{"compound": "YScN2", "space_group": "P4/mmm", "system": "(110) surface, 14.2-Å-thick slab", "method": "HSE06", "calculated band gap [eV]": 1.06}
{"compound": "ordered Cd0.5Zn0.5Te", "space_group": "R3m", "system": "(11-20) surface, 4.4-Å-thick slab", "method": "PBE0@PBE", "calculated band gap [eV]": 3.62}
{"compound": "HgSO4", "space_group": "Pmn21", "system": "(100) surface, 13.1 Å film", "method": "HSEsol", "calculated band gap [eV]": 3.14, "observed": "bulk HgSO4 (Pmn21): band gap 4.13 eV (298 K, UV-Vis-NIR transmittance)"}
{"compound": "YScInN3", "space_group": "Imm2", "system": "(010) surface, 9.4-Å-thick slab", "method": "HSE03", "calculated band gap [eV]": 2.16}
{"compound": "Zn3SSe2", "space_group": "P3m1", "system": "(11-20) surface, 8.0-Å-thick slab", "method": "HSE06@PBE", "calculated band gap [eV]": 3.00}
{"compound": "cadmium stannate (Cd2SnO4)", "space_group": "Pbam", "system": "(010) surface, 5.0-Å-thick slab", "method": "HSE06@PBE", "calculated band gap [eV]": 2.23}
{"compound": "ordered Cd0.5Zn0.5O", "space_group": "R3m", "system": "(11-20) surface, 6.9-Å-thick slab", "method": "HSE06", "calculated band gap [eV]": 2.20}
{"compound": "Co4Pd3", "system": "thin film exposing the (100) face, ≈10-Å-thick layer, film plane {211} in the underlying cubic frame, outermost Pd exchanged for Ni", "method": "PBEsol", "calculated band gap [eV]": 0.00}